Simulation summary

AuCsSe (No. 63) | r2SCAN+rVV10 | volume per atom: 35 Å³/atom [lab value: volume = 35.34 Å³/atom (diffraction)]
Y2MgGeO6 (R-3) | DFT-r2SCAN | volume per atom: 11 Å³/atom